First-principles data

Compound & Symmetry & Case & measured & Functional & Remark & Result \\
\hline
GaNbO$_4$ (gallium orthoniobate) & I$\bar{4}$m2, #119 & (100) facet, 3.8 Å film & - & PBEsol & - & surface energy γ 0.56 J/m² \\
Ni & Fm-3m & (001) surface, 6.9 Å film & - & WC & - & total magnetic moment per atom 0.67 μB per atom \\
AlN & Fm-3m & (110) surface, 5.7 Å film & - & LDA & doubtful: it includes the strain energy of another functional's geometry & surface energy γ 3.64 J/m² \\
B1 calcium monoselenide & - & - & smallest direct gap = 4.9 eV & HSE06@PBE & - & theoretical E$_g$^dir 4.181 eV \\